LaTaN2O (Pmc21) | DD-PBE0 | computed largest spacing between adjacent energy levels near the Fermi level 2.022 eV | computed E_LUMO − E_HOMO 2.022 eV [measured: LaTaN2O (alloy, C2/m): band gap = 1.9 eV (optical measurement)]
rhombohedral ordered Cd0.75Zn0.25Se0.75Te0.25 (R3m), neutral Se-on-Te antisite defect (SeTe), 32-atom cell | r²SCAN | computed largest spacing between adjacent energy levels near the Fermi level 1.026 eV | computed E_LUMO − E_HOMO 1.026 eV
calcium metastannate (No. 148), Re-for-Sn substitution, 1 in 8 | TASK (remark: doubtful) | computed largest spacing between adjacent energy levels near the Fermi level 2.337 eV [measured: undoped CaSnO3 (R-3): band gap = 4.4 eV (powder, optical absorption)]
berndtite (tin(IV) sulfide) (P-3m1), Li substitutional on Sn (LiSn), 11.1% Li | rVV10 | computed largest spacing between adjacent energy levels near the Fermi level 0.422 eV | computed E_LUMO − E_HOMO 0.000 eV [measured: undoped SnS2 (2H, P-3m1): band gap = 2.2 eV (indirect)]
tetragonal distrontium stannate (P4_2/ncm), Hf substitutional on Sn (HfSn), 1 in 4 | HSE | computed largest spacing between adjacent energy levels near the Fermi level 4.786 eV | computed E_LUMO − E_HOMO 4.786 eV [measured: undoped Sr2SnO4 (Cmce): optical gap = 4.6 eV (roughly, at an unstated temperature, by optical absorption)]
monoclinic LaY4LuO9 (Cm), Cl substitutional on O (ClO) (next to 2 La and 3 Y), 1 in 27 | HSE | computed largest spacing between adjacent energy levels near the Fermi level 5.206 eV | computed E_LUMO − E_HOMO 0.000 eV
rhombohedral barium bismuth oxide (R3), P substitutional on Bi (PBi) (site 2 of 2), 1 in 8 | r²SCAN | computed largest spacing between adjacent energy levels near the Fermi level 1.921 eV | computed E_LUMO − E_HOMO 1.921 eV
orthorhombic copper metagermanate, Cr substitutional on Ge (CrGe), 1 in 6 | HSE12s (remark: not the ground state) | computed largest spacing between adjacent energy levels near the Fermi level 3.468 eV | computed E_LUMO − E_HOMO 3.468 eV | total magnetic moment per cell 8 Bohr magnetons | highest spin moment of any atom 1.725 Bohr magnetons [measured: undoped CuGeO3 (orthorhombic chain germanate, Pmma): band gap = 3.5 eV (optical absorption)]
tetragonal ordered In0.875Al0.125As (I-4m2) | r²SCAN | computed largest spacing between adjacent energy levels near the Fermi level 0.386 eV | computed E_LUMO − E_HOMO 0.386 eV
orthorhombic germanium(IV) sulfide (Fdd2) | LDA | computed largest spacing between adjacent energy levels near the Fermi level 2.210 eV | computed E_LUMO − E_HOMO 2.210 eV [measured: GeS2 (amorphous): optical gap = 3.15 eV]
orthorhombic InGa5P2As4 (Pmm2) | DD-PBE0 | computed largest spacing between adjacent energy levels near the Fermi level 1.009 eV | computed E_LUMO − E_HOMO 1.009 eV
CdI2-type hafnium(IV) selenide, In substitutional on Hf (InHf), 25% In | r²SCAN+D3(BJ) | computed largest spacing between adjacent energy levels near the Fermi level 0.516 eV | computed E_LUMO − E_HOMO 0.000 eV [measured: undoped HfSe2 (1T octahedral layered, P-3m1): band gap = 1.13 eV]
monoclinic RbTlCdSe2 (C2/m), As substitutional on Se (AsSe) (3-fold site), 1 in 12 | HSE | computed largest spacing between adjacent energy levels near the Fermi level 0.974 eV | computed E_LUMO − E_HOMO 0.889 eV | total magnetic moment per cell 1 Bohr magnetons | highest spin moment of any atom 0.375 Bohr magnetons
rhombohedral SnSSe (R3m), Br substitutional on Se (BrSe) (site 2 of 2), 1 in 8 | GGA-PBEsol | computed largest spacing between adjacent energy levels near the Fermi level 0.374 eV | computed E_LUMO − E_HOMO 0.000 eV [measured: SnSSe (alloy, P-3m1): band gap = 1.59 eV (nanostructure, diffuse reflectance)]
zircon (ZrSiO4) | HSE12s | computed largest spacing between adjacent energy levels near the Fermi level 6.922 eV | computed E_LUMO − E_HOMO 6.922 eV [measured: band gap = 6.5 eV (body-centred tetragonal, approximate experimental value)]
rhombohedral Ca4MgSe5 (R-3m), neutral Se vacancy (VSe) (site 2 of 3), 40-atom cell | HSE | computed largest spacing between adjacent energy levels near the Fermi level 1.759 eV | computed E_LUMO − E_HOMO 0.918 eV
monoclinic CaGe2O5, Cu substitutional on Ge (CuGe) (4-fold site), 1 in 8 | r²SCAN | computed largest spacing between adjacent energy levels near the Fermi level 2.407 eV | computed E_LUMO − E_HOMO 0.661 eV
triclinic K2SnSeTe (P-1), neutral Sn-on-Se antisite defect (SnSe), 30-atom cell | GGA-PBEsol (remark: doubtful) | computed largest spacing between adjacent energy levels near the Fermi level 0.402 eV
Hg2B23P10As10Sb5 (C2), far pair | HSE | computed largest spacing between adjacent energy levels near the Fermi level 0.407 eV | computed E_LUMO − E_HOMO 0.407 eV
triclinic SrLaCuTe3 (P-1), neutral Cu-on-La antisite defect (CuLa), 36-atom cell | HSE (remark: doubtful: the moment doesn't fit the electron count, so bands are partly filled on this k-mesh) | computed largest spacing between adjacent energy levels near the Fermi level 0.754 eV | computed E_LUMO − E_HOMO 0.000 eV | total magnetic moment per cell 1 Bohr magnetons | highest spin moment of any atom 0.207 Bohr magnetons
Ga4Al3As7 (P1), neutral As-on-Ga antisite (site 2 of 2), 42-atom cell | TPSSh | computed largest spacing between adjacent energy levels near the Fermi level 1.140 eV | computed E_LUMO − E_HOMO 1.140 eV
orthorhombic perovskite barium titanium oxide, As substitutional on Ti (AsTi), 1 in 6 | GGA-PBEsol | computed largest spacing between adjacent energy levels near the Fermi level 1.081 eV | computed E_LUMO − E_HOMO 0.000 eV [measured: undoped BaTiO3 (tetragonal, P4mm): band gap = 3.2 eV]
triclinic InSb3S2Te4 (P1), neutral S-on-Te antisite defect (STe) (next to 1 S, 3 Sb and 2 Te), 30-atom cell | PBEsol+D3(BJ) | computed largest spacing between adjacent energy levels near the Fermi level 0.295 eV | computed E_LUMO − E_HOMO 0.295 eV
orthorhombic BaHgSe2 (Pmc2_1) | DD-PBE0 | computed largest spacing between adjacent energy levels near the Fermi level 1.722 eV | computed E_LUMO − E_HOMO 1.722 eV [measured: band gap = 1.56 eV (optical diffuse reflectance spectroscopy)]